DFT results

Q: What does r²SCAN give for ScNbFe4 (F-43m)?
A: The magnetisation is 0.99 T and the spin polarisation at Fermi level is 18 %.
Experiment gives Sc0.5Nb0.5Fe2 (alloy, P63/mmc) a saturation moment per atom of 0.1433 μB (4 K, magnetometry).

Q: What does r²SCAN+U give for CuCrV4O12 (C2)?
A: The magnetisation is 0.15 T.

Q: What does r²SCAN give for Co7Si (Fm-3m)?
A: The magnetisation is 1.55 T and the spin polarisation at Fermi level is -33 %.

Q: What does r²SCAN give for Th3PN6 (Cmc2_1)?
A: The magnetisation is 0.051 T and the spin polarisation at Fermi level is -40 %.

Task: estimate the r²SCAN result for Ba2Sr6RhPt (Fm-3m).
Answer: magnetisation 0.041 T and spin polarisation at Fermi level -51 %

Task: estimate the r²SCAN result for V2IrPt5 (Amm2).
Answer: magnetisation 0.074 T and spin polarisation at Fermi level 21 %

Q: What does r²SCAN give for Ti5FeIr6 (Immm)?
A: The magnetisation is 0.13 T and the spin polarisation at Fermi level is -4 %.

Task: estimate the r²SCAN+U result for MnV2TeO7 (P-1).
Answer: magnetisation 0.56 T